According to DFT-r2SCAN, orthorhombic TaTiNb5Pd [Immm, #71] (+1.2% strain applied along the [100] axis) has an average volume per atom of 17.4 Å3/atom.
According to DFT-PBEsol, tetragonal Ba3V2O6 [I4/mmm, #139] has an average volume per atom of 14.9 Å3/atom.
According to r²SCAN+rVV10, orthorhombic Ti5Ni6Al [Immm, #71] has an average volume per atom of 13.0 Å3/atom.
Measurements on unstrained Ti (P63/mmc) find a volume of 17.66 Å³/atom (diffraction). At the DFT-PBEsol level, hexagonal Ti [P6/mmm, #191] (+1% strain applied along the [0001] axis) shows an average volume per atom of 16.6 Å3/atom.
According to DFT-r2SCAN, tetragonal Ta5Cr4 [I4/mmm, #139] has an average volume per atom of 15.1 Å3/atom.
According to rev-vdW-DF2, ZrTiSnS6 [R3] (+1% biaxial strain in the (0001) plane) has an average volume per atom of 21.9 Å3/atom.
At the DFT-r2SCAN level, Nb4CrFe3 [P4/mmm] (remark: doubtful) shows an average volume per atom of 14.7 Å3/atom.
According to PET-MAD-S 1.6 (machine-learned potential), tetragonal Hf5TaAg2 [P-4m2, #115] (+1.2% strain applied along the [001] axis) has an average volume per atom of 19.9 Å3/atom.